| compound | space group | system | theory | remark | result | experiment |
|---|---|---|---|---|---|---|
| MgZn5S6 | Cm | at 4 GPa | DFT (PBE) | - | maximum distance from Mg to its first-shell neighbors 2.406 Å; volume strain ε_V -5.226 % | - |
| Co3PtSiGe | #6 | - | SevenNet-0 (machine-learned potential) | - | ΔE_f -0.35 eV per atom | - |
| Ti2IrCo5 | #38 | - | DFT (PBEsol) | - | mass per unit volume 10.36 g cm⁻³; mean nearest-neighbour distance 2.476 Å; length of lattice vector a 4.099 Å; unit-cell edge length b 5.142 Å; c-axis lattice parameter 8.861 Å; average of the 12 shortest interatomic distances from the Ti site 2.561 Å | - |
| CdZnO2 | #156 | - | PET-OMAD-S (machine-learned potential) | without LO-TO splitting | ω_max(Γ) 532 cm^-1 | - |
| niobium phosphide | #109 | +0.75% biaxial strain in the (001) plane | DFT (PBE) | without LO-TO splitting | ω_max(Γ) 378 cm^-1 | unstrained NbP (non-centrosymmetric body-centred tetragonal (NbAs type), I41md): highest zone-centre phonon 389.2 cm⁻¹ (single crystal, 300 K, polarized micro-Raman) |
| high quartz (silica) | - | -1% biaxial strain in the (10-10) plane | DFT (r2SCAN) | - | strain energy E_s 2.119 meV atom⁻¹; mean in-plane normal stress in the tension-positive convention -2.242 GPa | - |
| SnPb2S3 | #71 | +1.5% biaxial strain in the (001) plane | DFT (PBEsol) | without LO-TO splitting | ω_max(Γ) 210 cm^-1 | - |
| Na3Cl2Br | #139 | +2% biaxial strain in the (110) plane | HSE06@PBE | - | calculated band gap 5.75 eV | - |